1. Pb2FeTaO6 (lead iron tantalate) in P4/mmm, biaxial ε∥ = -1.2%, (110) plane: DFT-PBEsol (remark: not the ground state) average DOS within approximately ±0.2 eV of the Fermi level 0.319 states/eV per atom, spin polarization near the Fermi level -52.13 %, maximum spin magnetic moment on a single atom 2.961 μ_B; vs expt.: unstrained Pb2FeTaO6 (alloy, R3m): ordered moment = 3.08 μB (for Fe, 10 K, neutron powder diffraction)